[GW (G0W0 from PBE)] wurtzite beryllium selenide in P63mc: theoretical band gap = 4.50 eV; vs measured: BeSe (F-43m): band gap 4.0 eV
[PBE+D3(BJ)] CdI2-type hafnium disulphide, (0001) in-plane biaxial strain of -0.8%: a-axis length = 3.569 Å, c lattice constant = 5.773 Å, density ρ = 6.325 g/cm³, mean nearest-neighbour distance = 2.530 Å, smallest first-neighbour distance of hafnium = 2.530 Å, maximum first-shell Hf–neighbour separation r_max = 2.530 Å; vs measured: unstrained HfS2 (1T, P-3m1): a = 3.63, c = 5.854 Å; unstrained HfS2 (hexagonal, P-3m1): density 6.03 g/cm³ (theoretical density)
[r2SCAN+D3(BJ)] SnReS2Se2 in P3m1, biaxially strained by -3% in the (0001) plane, cell otherwise fixed: density of states N(E) averaged over approximately EF ± 0.4 eV = 0.471 states/eV per atom, elastic strain energy = 28.78 meV atom⁻¹, average in-plane normal stress (+ tensile, − compressive) = -7.279 GPa
[DFT-PBEsol] CsCl-type iron monosilicide: average volume per atom = 10.2 Å3/atom
[DFT-PBEsol] ReMoO6 in P4/mmm: density ρ = 5.824 g/cm³, mean nearest-neighbour distance = 1.879 Å, a-axis length = 3.776 Å, c lattice constant = 7.562 Å, mean distance between the rhenium site and the 6 closest atoms = 1.880 Å
[PW91] CsKH2F4 in I422: theoretical lowest direct bandgap = 6.780 eV
[revTPSS] VMoN2 in P-3m1: density of states N(E) averaged over approximately EF ± 0.2 eV = 0.467 states/eV per atom, average vF = 4.960 10⁵ m/s
[optB88-vdW] HfZr2N3 in P-3m1: density of states N(E) averaged over approximately EF ± 0.2 eV = 0.318 states/eV per atom
[BLYP] indium(III) iodide, two-dimensional crystal: EA = 4.47 eV
[PBE+U] Mn2FeAs2O8 in P21/c: highest spin magnetic moment among all atomic sites = 4.620 Bohr magnetons
[PBE+D3(BJ)] ordered Na0.5Li0.5H in P4/mmm, (001) in-plane biaxial strain of -2%: effective mass of electrons = 0.46 m₀
[DFT-PBE] nickel in Fm-3m: a-axis length = 3.518 Å, density ρ = 8.957 g/cm³, mean nearest-neighbour distance = 2.487 Å; vs measured: a = 3.524 Å (face-centered cubic, 300 K), density 8.9 g/cm³ (fcc, 298 K)
[PBE+D3] BaO6BrCl in Cc, (010) in-plane biaxial strain of +0.8% (remark: doubtful): effective mass of electrons = 1.75 m₀
[GLLB-SC] In5Al3P7As in Cm, (001) in-plane biaxial strain of -3%: theoretical lowest direct bandgap = 2.396 eV
[PBE+U] Co2Zn2In2O7 in P63/mmc: highest spin magnetic moment among all atomic sites = 2.710 Bohr magnetons
[PBE+D3] trigonal tellurium: lowest zone-center optical phonon frequency (negative if imaginary) = 78.63 cm-1
[DFT-PBEsol] TaVCN in P31m: density ρ = 10.81 g/cm³, mean nearest-neighbour distance = 2.129 Å, a-axis length = 4.999 Å, c lattice constant = 5.488 Å, mean distance between the vanadium site and the 6 closest atoms = 2.109 Å
[PET-OMat-S (machine-learned potential)] InGa3Sb4 in Amm2: heat of formation = -0.12 eV atom⁻¹
[MACE-MPA-0 (machine-learned potential)] LiInSeTe in I212121, biaxially strained by +1.5% in the (001) plane, cell otherwise fixed: elastic strain energy = 2.324 meV atom⁻¹, average in-plane normal stress (+ tensile, − compressive) = 0.793 GPa
[PBE+D3(BJ)] GaBP2 in P3m1, biaxially strained by +1.6% in the (0001) plane, cell otherwise fixed (remark: without LO-TO splitting): highest Γ-point phonon frequency = 701 cm-1
[RPBE] MgCoTi2O6 in R3: highest spin magnetic moment among all atomic sites = 2.579 Bohr magnetons
[DFT-PBE] DyTaO4 in P2/c: density ρ = 8.889 g/cm³, mean nearest-neighbour distance = 1.991 Å, a-axis length = 5.163 Å, unit-cell edge length b = 5.556 Å, c lattice constant = 5.341 Å, β (conventional cell) = 96.44 °; vs measured: a = 5.14 Å (on the paper's own axes)
[DFT-PBEsol] Mn2OSe in P-4m2, +2% biaxial strain in the (001) plane: highest spin magnetic moment among all atomic sites = 3.315 Bohr magnetons, elastic strain energy = 3.897 meV atom⁻¹, average in-plane normal stress (+ tensile, − compressive) = 2.030 GPa
[DFT-PBE] low quartz (silicon dioxide), (0001) in-plane biaxial strain of -1.5%: lowest zone-center optical phonon frequency (negative if imaginary) = 122.2 cm-1, ε∞ (isotropic average) = 2.454, mean long-wavelength refractive index = 1.567, optical birefringence (extraordinary minus ordinary) = 0.016; vs measured: unstrained SiO2 (quartz, P3121): refractive index 1.553 (at 589.3 nm, 293 K), size of the birefringence 0.00891 (single crystal, at 750 nm); unstrained SiO2 (α-quartz, P3121): electronic permittivity 2.4
[DFT-PBEsol] PbGe7 in P3m1, at a pressure of 4 GPa: total density of states (TDOS) at EF = 0.152 states/eV per atom
[DFT-PBE] TaMo in Cmmm, +2.25% biaxial strain in the (100) plane, other dimensions held: theoretical band gap = 0.00 eV
[DFT (LDA)] ordered AlP0.25As0.75 in Amm2: energy measured from that of the Cm ordering with an unlike-pair fraction of 42% = 1.503 meV atom⁻¹
[DFT-PBE] Sc4GeAlC2 in P-6m2, uniaxial strain ε = +3% along [0001]: a-axis length = 3.290 Å, c lattice constant = 14.99 Å, density ρ = 3.586 g/cm³, mean nearest-neighbour distance = 2.490 Å, smallest first-neighbour distance of scandium = 2.274 Å, maximum first-shell Sc–neighbour separation r_max = 2.276 Å
[DFT-PBE] Ga3AlO6 in R32, R32 order with 50% unlike pairs: average volume per atom = 9.8 Å3/atom
[PET-OMat-S (machine-learned potential)] CdSb-type zinc monoarsenide, uniaxial strain ε = -1.2% along [010]: elastic strain energy = 0.815 meV atom⁻¹, uniaxial stress (tension positive) = -1.048 GPa
[DFT-PBE] Pd5NiTe6 in P-3m1, uniaxial strain ε = -1.5% along [0001]: a-axis length = 4.203 Å, c lattice constant = 16.74 Å, density ρ = 8.793 g/cm³, mean nearest-neighbour distance = 2.762 Å, smallest first-neighbour distance of nickel = 2.679 Å, maximum first-shell Ni–neighbour separation r_max = 2.726 Å
[DFT-PBE] MgBe2Zn3Se6 in P31m: hole effective mass (harmonic mean over directions) = 0.387 m₀